Within rev-vdW-DF2, Ag2InGaSeTe3 (P1) (external pressure of 6 GPa) is found to have a cell volume per atom of 26.5 Å3/atom.

Within r2SCAN+SOC, AuCu2Zn (P4/mmm) is found to have a cell volume per atom of 13.5 Å3/atom.

AsOCl (P4/nmm) was studied in rev-vdW-DF2, where its cell volume per atom equals 15.8 Å3/atom.

Within PBE0, Pb4ZnS2Te3 (R3m) is found to have a cell volume per atom of 37.9 Å3/atom.

Sc6Bi2PS3 (C2/m) was studied in r²SCAN, where its cell volume per atom equals 20.9 Å3/atom.

Mg3La (I4/mmm) was studied in HSE06, where its cell volume per atom equals 27.4 Å3/atom. In experiments on Mg3La (Fm-3m), the volume is 26.29 Å³/atom (diffraction).

Within vdW-DF-cx, HgGa2SeTe3 (P1) is found to have a cell volume per atom of 30.7 Å3/atom.

Within MS-PBEl, MgVSi (P4/nmm) (external pressure of 4 GPa) is found to have a cell volume per atom of 15.8 Å3/atom.

Within r²SCAN, Ca9Te2Se (C2/m) is found to have a cell volume per atom of 38.9 Å3/atom.

In2Ga2As3Sb (P3m1) (external pressure of 0.5 GPa) was studied in r²SCAN, where its cell volume per atom equals 27.0 Å3/atom.

SrAg2PbCl6 (R-3) (external pressure of 1.5 GPa) was studied in PET-OMat-S (machine-learned potential), where its cell volume per atom equals 28.5 Å3/atom.

Within r²SCAN, Ba2ZrTaO6 (P4/mmm) is found to have a cell volume per atom of 14.3 Å3/atom.